Task: estimate the r2SCAN0 result for MgZnO2 in P-4m2.
Answer: computed minimum direct band gap 4.493 eV
Experimentally, MgZnO2 (alloy, P63mc) has a band gap of 4.5 eV (film).

Q: What does SCAN give for ullmannite-type IrBiS?
A: The volume is 19.3 Å³/atom.

Task: estimate the WC result for YRuP in P$\bar{6}$2m, hexagonal.
Answer: computed electronic band gap 0.00 eV

Task: estimate the GGA-PBEsol result for cubic LiK2AlCl6 in Fm-3m (remark: without LO-TO splitting).
Answer: highest-frequency Γ mode without LO–TO splitting 361 cm⁻¹

Task: estimate the PET-OMat-S (machine-learned potential) result for HfAl2Mn3 in P4/mmm (remark: doubtful: it relaxed to a cell whose proportions differ from the given one's by over 8%).
Answer: E$_{form}$ -0.23 eV/atom

Q: What does GGA-PBEsol give for Sr6GeO8 in Fm-3m?
A: The volume is 16.5 Å³/atom.

Q: What does MS2 give for YZn$_{4}$Ag in F$\bar{4}$3m, cubic?
A: The volume is 16.8 Å³/atom.

Task: estimate the OFR2 result for TaMo$_{2}$Si$_{6}$ in C222, orthorhombic (remark: doubtful: it includes the strain energy of another functional's geometry).
Answer: E$_{form}$ -0.41 eV/atom

Task: estimate the HSE result for InGaZnO$_{4}$ (IGZO) in R3m, rhombohedral (+0.5% (10$\bar{1}$0) biaxial strain).
Answer: computed electronic band gap 2.91 eV
As measured, unstrained InGaZnO4 (phase not stated) has a band gap of 3.4 eV.

Task: estimate the GGA-PBEsol result for Nb5Ge in Cmmm.
Answer: incompressibility 183 GPa

Task: estimate the rVV10 result for Sn$_{3}$S$_{2}$Te$_{4}$ in P3m1, trigonal.
Answer: lowest optical phonon frequency at Γ (imaginary shown as negative) -28.07 cm⁻¹

Q: What does r2SCAN-L give for ZrMo$_{2}$SiC$_{4}$ in P3m1, trigonal (biaxially strained by +1% in the (10$\bar{1}$0) plane, cell otherwise fixed)?
A: The density of states N(E) averaged over approximately E$_{F}$ ± 0.2 eV is 0.349 states/eV per atom.

Task: estimate the PET-MAD-S 1.6+D3(BJ) (machine-learned potential) result for anatase-type TaNO (-3% (001) biaxial strain).
Answer: volume 12.7 Å³/atom
In experiments on unstrained TaNO (P21/c), the volume is 10.66 Å³/atom (diffraction).

Q: What does MACE-MPA-0 (machine-learned potential) give for trigonal RbK3Na2P2 in P3m1?
A: The lowest optical phonon frequency at Γ (imaginary shown as negative) is 62.63 cm⁻¹.

Task: estimate the GGA-PBEsol result for ScAl$_{2}$Ga$_{2}$N$_{5}$ in R3m, rhombohedral.
Answer: lowest optical phonon frequency at Γ (imaginary shown as negative) 75.62 cm⁻¹, one-third of the trace of the high-frequency dielectric tensor 5.751, long-wavelength index of refraction (isotropic average) 2.398 and birefringence Δn (n$_{e}$ − n$_{o}$) -0.066

Task: estimate the PET-OMAD-S (machine-learned potential) result for GePb$_{2}$Te$_{3}$ in P$\bar{3}$m1, trigonal (at a pressure of 4 GPa).
Answer: lowest optical phonon frequency at Γ (imaginary shown as negative) 62.75 cm⁻¹

Q: What does PBEsol+SOC give for HfV2SSe5 in P3m1?
A: The density of states N(E) averaged over approximately E$_{F}$ ± 0.2 eV is 0.435 states/eV per atom, the maximum site-projected spin moment is 1.136 μ_B and the largest single-atom μ$_{orb}$ (magnitude) is 0.011 μ_B.

Task: estimate the r2SCAN+D4 result for KAgF$_{6}$ in R$\bar{3}$m, rhombohedral (at a pressure of 6 GPa).
Answer: total (electronic + ionic) dielectric constant 4.7

Task: estimate the SevenNet-l3i5 (machine-learned potential) result for Pb2Sn2CdTe5 in P3m1.
Answer: E$_{form}$ -0.35 eV/atom

Q: What does HSE give for Ag$_{3}$PS$_{4}$ (silver thiophosphate) in Pmn2$_{1}$, orthorhombic (remark: without LO-TO splitting)?
A: The highest-frequency Γ mode without LO–TO splitting is 550 cm⁻¹.

Q: What does r2SCAN+D3(BJ) give for Zr$_{3}$SSe$_{5}$ in P3m1, trigonal (at a pressure of 2 GPa) (remark: without LO-TO splitting)?
A: The highest-frequency Γ mode without LO–TO splitting is 324 cm⁻¹.

Q: What does HSEsol give for Au$_{7}$Pt in Fm$\bar{3}$m, cubic?
A: The density of states N(E) averaged over approximately E$_{F}$ ± 0.2 eV is 0.218 states/eV per atom.

Q: What does GGA-PBEsol give for HfSiC2 in P63mc (at 5 GPa) (remark: without LO-TO splitting)?
A: The highest-frequency Γ mode without LO–TO splitting is 864 cm⁻¹.

Q: What does GGA-PBEsol give for Zr$_{2}$Ti$_{3}$WC$_{6}$ in P4/mmm, tetragonal?
A: The lowest optical phonon frequency at Γ (imaginary shown as negative) is 97.47 cm⁻¹.

Q: What does MACE-MPA-0 (machine-learned potential) give for Au$_{2}$Cu$_{2}$SnIn in I4mm, tetragonal?
A: The lowest optical phonon frequency at Γ (imaginary shown as negative) is 34.24 cm⁻¹.

Task: estimate the r2SCAN-L result for YPt$_{3}$B$_{2}$ in P6/mmm, hexagonal.
Answer: E$_{form}$ -0.52 eV/atom

Task: estimate the HSE result for Rb$_{2}$BaThSe$_{4}$ in P2/m, monoclinic.
Answer: computed minimum direct band gap 2.769 eV

Q: What does r²SCAN give for W$_{2}$IrRh in P4/mmm, tetragonal?
A: The lattice parameter a is 2.752 Å, the unit-cell edge length c is 7.802 Å, the D$_{calc}$ is 18.63 g/cc and the ⟨d$_{NN}$⟩ is 2.752 Å.

Task: estimate the HISS result for YAl$_{2}$CNO in R$\bar{3}$m, rhombohedral.
Answer: volume 12.0 Å³/atom

Q: What does LDA give for TaTiWMo in P4mm, tetragonal?
A: The computed electronic band gap is 0.00 eV.

Task: estimate the B1WC result for MgSO$_{4}$ (magnesium sulfate) in I$\bar{4}$, tetragonal (-1% strain applied along the [001] axis).
Answer: computed minimum direct band gap 7.449 eV, energy difference ΔE with respect to the unstrained lattice 0.118 meV/atom and applied uniaxial stress (σ > 0 for tension) -0.169 GPa

Task: estimate the LAK result for Cd$_{3}$ZnS$_{2}$Te$_{2}$ in P3m1, trigonal (at a pressure of 6 GPa).
Answer: computed minimum direct band gap 0.850 eV